GaNi2Ac2 (Immm) was studied in DFT (r2SCAN), where its mean atomic volume equals 22.8 A^3/atom.
Ni3CoGe2Si2 (Pmn2_1) was studied in DFT (r2SCAN), where its mean atomic volume equals 12.5 A^3/atom.
Within DFT (r2SCAN), Ag7Al7TcHF32 (P1) is found to have a mean atomic volume of 12.6 A^3/atom.
Ba2PtGe3 (P-62m) (no spin) was studied in r2SCAN+rVV10, where its mean atomic volume equals 26.6 A^3/atom.
Within DFT (r2SCAN), ScRhSe (F-43m) is found to have a mean atomic volume of 18.4 A^3/atom.
CaSi7N10 (Pc) was studied in DFT (r2SCAN), where its mean atomic volume equals 11.8 A^3/atom.
Within DFT (r2SCAN), Ti4C3As (P6_3/mmc) is found to have a mean atomic volume of 11.7 A^3/atom.
Nb6Hf3C8 (P-31m) was studied in DFT (r2SCAN), where its mean atomic volume equals 12.3 A^3/atom.
NaLa12Sn2VO24 (R3) was studied in DFT (r2SCAN), where its mean atomic volume equals 17.2 A^3/atom.
MoMn3N4 (Pmn2_1) was studied in hybrid DFT (HSE06), where its mean atomic volume equals 12.9 A^3/atom.
Cd2Al4Cr3Te12 (C2/m) was studied in r2SCAN+rVV10, where its mean atomic volume equals 30.5 A^3/atom.
Within DFT (r2SCAN), pyrite-type tin(IV) oxide (Pa-3) is found to have a mean atomic volume of 11.1 A^3/atom. As measured, SnO2 (P42/mnm) has a volume of 11.92 Å³/atom (diffraction).
SnLa2O (I-42d) was studied in DFT (r2SCAN), where its mean atomic volume equals 27.6 A^3/atom.
BaC3F (P-3m1) was studied in DFT (r2SCAN), where its mean atomic volume equals 14.4 A^3/atom.
TiMg26O27 (Fm-3m) was studied in DFT (r2SCAN), where its mean atomic volume equals 9.4 A^3/atom.
InCdBaLiSe4 (I-4) was studied in DFT (r2SCAN), where its mean atomic volume equals 28.2 A^3/atom.